Computed values

monoclinic In6Se7 (P2_1/m), under uniaxial strain of +1.6% in the [010] direction / PBEsol / volume per atom 25.5 Å³ per atom [experimental value: unstrained In6Se7 (P21): volume = 25.55 Å³/atom (diffraction)]
BiRuO3 (R3c) / PBE / lowest optical-branch frequency at the BZ center (negative for an imaginary mode) 74.55 cm⁻¹